[HSE06+D3(BJ)] Br2 I2 Sn1 (space group C2/c, #15), pressure: 1.5 GPa: atomic volume = 34.7 Å3/atom
[OFR2] TiZrCrRu (space group P4mm): atomic volume = 15.6 Å3/atom
[MACE-MPA-0 (machine-learned potential)] calcium sulfide (space group P63/mmc, #194), -1% axial strain in the [11-20] direction: atomic volume = 23.6 Å3/atom [measured: unstrained CaS (Fm-3m): volume = 23.03 Å³/atom (diffraction)]
[DFT-r2SCAN] In1 Ru2 Ta1 (space group P4/mmm, #123): atomic volume = 16.1 Å3/atom